DFT results

Q: What does DFT-LDA give for MgScPtAg (space group F-43m)?
A: The formation energy is -0.72 eV/atom.

Q: What does r2SCAN+SOC give for TiVMoTe<sub>6</sub> (space group Cm)?
A: The computed band gap is 0.00 eV.

Task: estimate the PET-OMat-S (machine-learned potential) result for Ca<sub>3</sub>Zn<sub>3</sub>BiP<sub>2</sub>H<sub>3</sub> (space group R3).
Answer: shear modulus (Hill average) 30.04 GPa, Young's modulus (Hill average) 74.58 GPa, elastic constant C11 111.2 GPa, elastic constant C12 42.76 GPa, elastic constant C13 23.48 GPa and elastic constant C33 59.25 GPa

Task: estimate the r2SCAN meta-GGA result for CuAsS (space group Pmn2<sub>1</sub>) (at the lattice parameters of NiAsS).
Answer: resistivity at 300 K 34.3 μΩ cm

Q: What does r2SCAN meta-GGA give for Au2AgZn (space group Fm-3m) (at 16 GPa)?
A: The volume is 15.1 Å³/atom.

Q: What does PBEsol+DMFT give for NbS<sub>2</sub> (niobium(IV) sulfide) (space group Cm)?
A: The computed band gap is 0.00 eV.
When NbS2 (P63/mmc) is measured, the band gap is 0 eV (a metal, no gap).

Task: estimate the vdW-DF2 result for B2 ScRu (space group Pm-3m).
Answer: density of states within about 0.4 eV of the Fermi level 0.827 states/eV per atom

Task: estimate the r2SCAN meta-GGA result for Hf<sub>2</sub>Sn<sub>3</sub>S<sub>10</sub> (space group P-3m1) (remark: doubtful: it includes the strain energy of another functional's geometry).
Answer: formation energy -1.04 eV/atom

Task: estimate the WC result for GdLaON (space group P2/m).
Answer: density of states within about 0.4 eV of the Fermi level 0.317 states/eV per atom, spin polarisation near the Fermi level -18.95 % and largest spin moment on one atom 6.889 μB

Task: estimate the MACE-MPA-0 (machine-learned potential) result for NbTi3N4 (space group Pmmm).
Answer: volume 9.9 Å³/atom

Task: estimate the HISS result for wurtzite beryllium monoxide (+2% uniaxial deformation along [1-100], cell otherwise fixed).
Answer: computed band gap 10.59 eV
As measured, unstrained BeO (P63mc) has a band gap of 10.6 eV.

Task: estimate the PET-MAD-S 1.6 (machine-learned potential) result for L12 VRh<sub>3</sub> (+2.4% [001] uniaxial strain).
Answer: lowest optical phonon at the zone centre (negative if imaginary) 118.3 cm⁻¹

Task: estimate the DFT-LDA result for CaIrNiSi<sub>2</sub> (space group I-4m2).
Answer: formation energy -0.84 eV/atom

Task: estimate the r2SCAN meta-GGA result for Pd<sub>3</sub>In (space group Pm-3m) (+0.75% equibiaxial strain in (111)).
Answer: density of states within about 0.2 eV of the Fermi level 0.737 states/eV per atom, mean Fermi velocity 3.816 10⁵ m/s, energy relative to the unstrained cell 1.425 meV/atom and mean in-plane stress, positive in tension 1.863 GPa

Q: What does PET-OMat-S+D3(BJ) (machine-learned potential) give for AgAlS<sub>2</sub> (silver thioaluminate) (space group R-3m)?
A: The volume is 19.3 Å³/atom.
In the lab, AgAlS2 (P3m1) shows a volume of 18.14 Å³/atom (diffraction).

Q: What does SOGGA11 give for NbAs (niobium monoarsenide) (space group I4<sub>1</sub>md) (-2.4% equibiaxial strain in (100))?
A: The lowest optical phonon at the zone centre (negative if imaginary) is 142.5 cm⁻¹.

Task: estimate the r2SCAN meta-GGA result for NiAl<sub>3</sub> (nickel trialuminide) (space group C2/m).
Answer: lowest optical phonon at the zone centre (negative if imaginary) 111.0 cm⁻¹

Task: estimate the r2SCAN meta-GGA result for RbMgTlF4 (space group I4mm) (on the lattice of KMgTlF4).
Answer: mean distance to the nearest neighbour 2.208 Å and mean distance from the Rb site to its 9 nearest neighbours 2.851 Å

Q: What does r2SCAN meta-GGA give for AgV<sub>4</sub>GaC<sub>2</sub> (space group P-6m2)?
A: The resistivity from phonons at 300 K (in the basal plane) is 23.30 μΩ cm, the resistivity from phonons at 300 K (along c) is 62.36 μΩ cm, the electron-phonon coupling constant λ is 0.295 and the electrons' mean free path at 300 K is 6.101 nm.

Q: What does GGA-PBEsol give for AgAl<sub>3</sub>Bi<sub>2</sub>Te<sub>2</sub> (space group P-4m2) (remark: doubtful: the gap is so narrow that the bands may be crossed or inverted)?
A: The computed band gap is 0.02 eV.

Q: What does PET-OMAD-S (machine-learned potential) give for W<sub>3</sub>Ta (space group Pm-3n)?
A: The bulk modulus is 267 GPa.

Task: estimate the GGA-PBEsol result for Mg3Zn3Se5Te (space group P3m1) (remark: doubtful).
Answer: mean electronic relative permittivity 6.247 and long-wavelength refractive index (mean over directions) 2.499

Q: What does GGA-PBEsol give for Sr<sub>2</sub>ZnSe<sub>2</sub>F<sub>2</sub> (space group P-4m2)?
A: The volume is 20.2 Å³/atom.

Q: What does SevenNet-0 (machine-learned potential) give for ZrSnTe4 (space group P3m1) (remark: doubtful: it includes the strain energy of another functional's geometry)?
A: The formation energy is -0.52 eV/atom.

Q: What does SevenNet-l3i5 (machine-learned potential) give for HgSe (mercury(II) selenide) (space group P3<sub>2</sub>21)?
A: The lowest optical phonon at the zone centre (negative if imaginary) is 18.79 cm⁻¹.

Task: estimate the DFT-LDA result for SbInO<sub>3</sub> (space group Pnma).
Answer: electron effective mass 0.57 m_e

Q: What does DFT-LDA give for Ti<sub>2</sub>CuAl<sub>3</sub> (space group R-3m) (+2.25% equibiaxial strain in (11-20))?
A: The density of states within about 0.2 eV of the Fermi level is 0.985 states/eV per atom, the largest spin moment on one atom is 0.000 μB, the energy relative to the unstrained cell is 13.54 meV/atom and the mean in-plane stress, positive in tension is 6.455 GPa.

Task: estimate the GGA-PBEsol result for Co<sub>2</sub>AuIn (space group P4/mmm).
Answer: formation energy 0.17 eV/atom

Task: estimate the MACE-MPA-0+D3(BJ) (machine-learned potential) result for VIn<sub>3</sub>O<sub>4</sub>Cl<sub>4</sub> (space group Fmm2) (remark: without LO-TO splitting).
Answer: highest zone-center phonon 597 cm-1

Q: What does WC give for Ba<sub>2</sub>SbH (space group P4/nmm)?
A: The computed band gap is 0.59 eV.

Task: estimate the HSE06 hybrid DFT result for Ti<sub>3</sub>Ge (space group Pm-3m).
Answer: density of states within about 0.2 eV of the Fermi level 0.637 states/eV per atom and mean Fermi velocity 3.183 10⁵ m/s

Q: What does optB86b-vdW give for YScIn<sub>2</sub>N<sub>4</sub> (space group P4/mmm) (remark: doubtful)?
A: The lowest optical phonon at the zone centre (negative if imaginary) is -83.32 cm⁻¹.